First-principles data

Formula & Symmetry & Case & measured & Theory & Remark & Result \\
\hline
Al₂IrCu₃Ta₂ & #99 & - & - & BEEF-vdW & - & cell volume per atom 14 Å³/atom \\
ordered Mg₀.₅Cd₀.₅S & #8 & - & - & r2SCAN0 & - & calculated energy band gap 4.1 eV \\
MgTiIrGa & F-43m & +2% uniaxial strain along [111] & - & SevenNet-l3i5 (machine-learned potential) & - & strain energy Es 4.021 meV atom⁻¹; axial stress under uniaxial loading (tensile positive) 4.206 GPa \\
ordered K₀.₅Na₀.₅AgC₂N₂ & #10 & 8 GPa & - & AM05 & - & calculated minimum direct band gap 2.073 eV \\
Ca₃SeC₃ & #65 & - & - & DFT (PBEsol) & - & cell volume per atom 21 Å³/atom \\
ordered ZrAl₀.₅In₀.₅ & #139 & - & - & DFT-LDA & - & density of states within about 0.2 eV of the Fermi energy 0.683 states/eV per atom; average vF 4.349 10⁵ m/s \\
Mg₃CaC₄N₈ & #166 & - & - & DFT (r2SCAN) & - & CBM effective mass 0.90 mₑ \\
Ga₃BAs₄ & #160 & at the lattice parameters of Ga₃BP₄ & - & hybrid DFT (HSE06) & - & calculated energy band gap 1.0 eV \\
Bi₂BaS₃O₃ & #8 & - & - & DFT (PBEsol) & - & Hill shear modulus 17.32 GPa; VRH-averaged elastic modulus E 46.92 GPa; frequency of the highest optical mode at Γ in the computed cell 449.4 cm^-1; νH 0.354; vL (polycrystal) 3.572 km s⁻¹; transverse elastic wave velocity in the polycrystal 1.696 km s⁻¹ \\
Ti₃C₂N & #139 & - & - & DFT-LDA & - & formation energy per atom -1.4 eV per atom \\
GaAl5P5Sb & P3m1 & on the lattice of GaAl5As5Sb & - & DFT (r2SCAN) & - & calculated minimum direct band gap 0.284 eV \\
K3AlP2 & Ibam & +2.4% biaxial strain in the (001) plane & unstrained K3AlP2 (P-1): volume 29.67 Å³/atom (diffraction) & PET-MAD-S 1.6 (machine-learned potential) & - & cell volume per atom 30 Å³/atom \\
ordered RbBr₀.₇₅I₀.₂₅ & #65 & - & - & DFT (r2SCAN) & - & static k value 5 \\
AlSc₂N₃ & #139 & +1.5% axial strain in the [001] direction & - & SCAN & - & calculated energy band gap 0.7 eV \\
NaCl-type MgSe & - & -3% axial strain in the [111] direction & - & DFT-LDA & - & strain energy Es 6.152 meV atom⁻¹; axial stress under uniaxial loading (tensile positive) -3.231 GPa \\
IrRhHgGa & F-43m & - & - & MS2 & - & density of states within about 0.2 eV of the Fermi energy 0.342 states/eV per atom; average vF 6.561 10⁵ m/s \\
CrVC & #156 & at the lattice parameters of HfCrC & - & TPSS & - & calculated energy band gap 0.0 eV \\
AlFrS₂ & #15 & - & - & DFT (PBEsol) & - & harmonic average of the effective mass of holes over crystal directions 1.947 mₑ; Hill shear modulus 8.26 GPa; VRH-averaged elastic modulus E 21.29 GPa; νH 0.289; vL (polycrystal) 2.577 km s⁻¹ \\
ordered In₀.₂Al₀.₈P₀.₂As₀.₈ & #160 & +1.5% axial strain in the [0001] direction & - & OFR2 & - & cell volume per atom 23 Å³/atom \\
In₄CdP₄Se & #160 & sheared by +1.2% between the [11̄00] and [112̄0] axes & - & r2SCAN+D3(BJ)-ATM & - & strain energy Es 0.396 meV atom⁻¹; shear stress τ 0.406 GPa \\
Nb4InB2P & P-6m2 & - & - & DFT (r2SCAN) & - & formation energy per atom -0.7 eV per atom \\
ordered Mg₀.₅Hg₀.₅S₀.₇₅Se₀.₂₅ & #156 & - & - & HLE17 & - & CBM effective mass 0.17 mₑ \\
Co₄Fe & #166 & - & Fe0.2Co0.8 (alloy): saturation moment per atom 1.95 μB & hybrid DFT (HSE06) & - & magnetic moment 2.2 μB/atom \\
chalcopyrite ZnSiP₂ & - & +1.6% axial strain in the [100] direction & - & PET-OMat-S (machine-learned potential) & - & mean κ_lat (T = 300 K) 22.74 W m-1 K-1; in-plane (⊥ c) lattice thermal conductivity at room temperature 22.80 W m-1 K-1; c-axis lattice thermal conductivity at room temperature 22.63 W m-1 K-1; isotopically pure lattice thermal conductivity κ_pure at room temperature, averaged over x, y and z 23.55 W m-1 K-1 \\
NiSrSi & #129 & - & - & DFT (PBEsol) & - & bulk modulus B 30 GPa \\
In₂GaZnAu₄Ba₂ & #21 & ε_biax = +2% in the (001) plane & - & BEEF-vdW & - & calculated energy band gap 0.0 eV \\
GaAgMg₂Te₄ & #121 & - & - & DFT (PBEsol) & - & θD from elastic constants 178.5 K \\
Zr₃S₅Se & #8 & - & - & r2SCAN+D3(BJ) & - & theoretical density 4.071 g/cc; average nearest-neighbor distance 2.566 angstrom; unit cell dimension a 13.45 angstrom; lattice parameter b 3.690 angstrom; cell length c 8.711 angstrom; ∠(a, c) of the conventional cell 104.4 degrees \\
AuYO₂ & #166 & - & - & hybrid DFT (HSE06) & doubtful: two programs disagree under PBEsol & average nearest-neighbor distance 2.084 angstrom; cell length c 18.07 angstrom; average Au-site bond length (2 nearest neighbors) 2.019 angstrom \\
Ta₂NbGe₂Si₄ & #21 & - & - & DFT (PBEsol) & - & formation energy per atom -0.5 eV per atom \\
Ca3GaO & Pm-3m & - & - & HSE12s & - & density of states within about 0.4 eV of the Fermi energy 0.467 states/eV per atom; frequency of the highest optical mode at Γ in the computed cell 349.0 cm^-1 \\
CdZn₅Te₆ & #157 & - & - & LAK & doubtful: it includes the strain energy of another functional's geometry & energy of mixing ΔE_mix (reference states: ZnTe and CdTe, both in space group P63mc) 5.416 meV atom⁻¹ \\